Cs4TeS5 (P21/m), start: HSE06; GW (G₀W₀@HSE06); theoretical energy band gap: 3.69 eV
triclinic Li2V3O5 (P-1, triclinic); r2SCAN+U; ΔHf: -2.43 eV/atom
Cu3Be2O5 (Pmmm); r2SCAN+U (remark: not an altermagnet); degree of spin polarisation of a current flowing in the best direction: 0.00 %; largest altermagnetic splitting between spin-up and spin-down bands: 0.00 eV; average altermagnetic spin splitting: 0.000 eV
rhombohedral CoNi2Cu2 (R-3m, rhombohedral); PBEsol+DMFT at 600 K with a fixed double counting, paramagnetic; PM-state E_gap (DMFT): 0.0 eV; DMFT mass enhancement: 2.17; Sommerfeld coefficient γ per formula unit from DMFT: 48.3 mJ/(mol K²); largest equal-time local moment ⟨m_z²⟩^(1/2) from dynamical mean-field theory (DMFT): 1.67 μB; largest PM-state long-lived site magnetic moment along one axis calculated with DMFT: 0.99 μB
FeCuAl2 (P4/mmm); r2SCAN; ΔHf: -0.25 eV/atom
monoclinic Li6SrLa4V8O24 (P2, monoclinic); r2SCAN; magnetization M: 0.00 μB/atom
tetragonal YFeSi (P4/nmm, tetragonal), double counting: fixed, bands: r2scan, kelvin: 600; r2SCAN+DMFT at 600 K with a fixed double counting, paramagnetic; PM-state E_gap (DMFT): 0.0 eV; DMFT mass enhancement: 1.20; Sommerfeld coefficient γ per formula unit from DMFT: 6.9 mJ/(mol K²); largest PM-state long-lived site magnetic moment along one axis calculated with DMFT: 0.20 μB; largest equal-time local moment ⟨m_z²⟩^(1/2) from dynamical mean-field theory (DMFT): 1.65 μB
Mo2N (Fd-3m); r2SCAN; atomic volume: 12.0 A^3/atom; vs measured: Mo2N (I41/amd): volume = 11.76 Å³/atom (diffraction)
Be2GaAl5Si2N10 (P21), (101) surface; r2SCAN; surface energy: 1.87 J m⁻²
rhombohedral ScBe4C2N (R3m, rhombohedral); r2SCAN; atomic volume: 8.0 A^3/atom
trigonal CaSn4 (P-3m1, trigonal); r2SCAN; density: 5.16 g/cm^3; cohesive energy (E_coh): 3.29 eV/atom; N(EF): 0.104 per eV per atom
rhombohedral KBaBi2CrTc3O12 (R3, rhombohedral); r2SCAN; theoretical Eg (direct): 1.59 eV
cubic zinc thiogallate (Fd-3m, cubic); r2SCAN (remark: without LO-TO splitting); highest Γ-point phonon frequency: 397 cm⁻¹
monoclinic Y2VO5 (C2/c, monoclinic); r2SCAN+U; atomic volume: 14.0 A^3/atom
monoclinic MoB2O6 (C2, monoclinic); r2SCAN; bulk elastic modulus: 25 GPa
tetragonal CaNiSnN2 (P4/nmm, tetragonal); r2SCAN; theoretical energy band gap: 0.00 eV
cubic cesium fluorosilicate(111) surface (Fm-3m, cubic); r2SCAN; surface energy: 0.12 J m⁻²
monoclinic CrNiC (P21/m, monoclinic); r2SCAN; atomic volume: 9.3 A^3/atom
Nb2MoO7 (C2/m); r2SCAN+rVV10; theoretical energy band gap: 0.00 eV
rhombohedral InTiN2 (R-3m, rhombohedral); r2SCAN; magnetization M: 0.00 μB/atom
cubic LaRhSe (P213, cubic); HSE06; theoretical Eg (direct): 0.71 eV; theoretical electronic band gap Eg with SOC included: 0.56 eV
hexagonal Sr3BiN (P63/mmc, hexagonal); r2SCAN; density: 5.54 g/cm^3; E_compound − E_competing phases: -167 meV/atom
NaLi2Ti3H3F18 (P1); derived from DFT (r2SCAN); Eg (r2SCAN starting point of G0W0): 5.03 eV
trigonal Cr2WSe5 (P3m1, trigonal); r2SCAN+rVV10; ΔHf: -0.67 eV/atom
HfTa2O7 (P21/c); r2SCAN+rVV10; magnetization M: 0.00 μB/atom
monoclinic FeCo8Ir3B4 (Pm, monoclinic); the RPA on the volume (on r2SCAN's orbitals); volume in the random-phase approximation: 10.30 A^3/atom
rhombohedral ordered GeTe0.25Se0.75(10-14) surface (R3m, rhombohedral); r2SCAN+rVV10; surface energy: 0.33 J m⁻²
trigonal NiGa2Sb3 (P3m1, trigonal); PET-MAD, harmonic, on a structure that the potential relaxed and DFT didn't; lowest zone-center optical phonon frequency (MLIP, imaginary shown as negative): 6 cm⁻¹; maximum phonon frequency at Γ from a machine-learned interatomic potential (no NAC): 284 cm⁻¹; phonon ω_min over cell-doubling q (ML potential, < 0 if imaginary): 3 cm⁻¹; imaginary soft-mode frequency from an ML potential (most negative value, 0 if none): 0 cm⁻¹; highest phonon frequency from a machine-learned interatomic potential: 284 cm⁻¹; first moment of the normalised phonon DOS from a machine-learned potential: 142 cm⁻¹
monoclinic YTiO3 (Cc, monoclinic); r2SCAN+U; atomic volume: 12.8 A^3/atom; vs measured: YTiO3 (Pnma): volume = 11.55 Å³/atom (293 K, diffraction)
gahnite (zinc aluminate); HSE06; magnetization M: 0.00 μB/atom
spinel MgTi2S4 (Fd-3m, cubic), double counting: fixed, bands: r2scan, kelvin: 600; r2SCAN+DMFT at 600 K with a fixed double counting, paramagnetic; PM-state E_gap (DMFT): 0.0 eV; largest PM-state long-lived site magnetic moment along one axis calculated with DMFT: 0.60 μB; largest equal-time local moment ⟨m_z²⟩^(1/2) from dynamical mean-field theory (DMFT): 1.51 μB
orthorhombic Fe2BNS2 (Pma2, orthorhombic); PBEsol; density: 3.86 g/cm^3; N(EF): 0.17 per eV per atom